How well do first-principles methods describe Li2C5O5·2H2O (C2/c)?

Volume: calculated: r2SCAN+rVV10 9.59 Å³/atom | expt.: 10.04 Å³/atom (293 K, diffraction)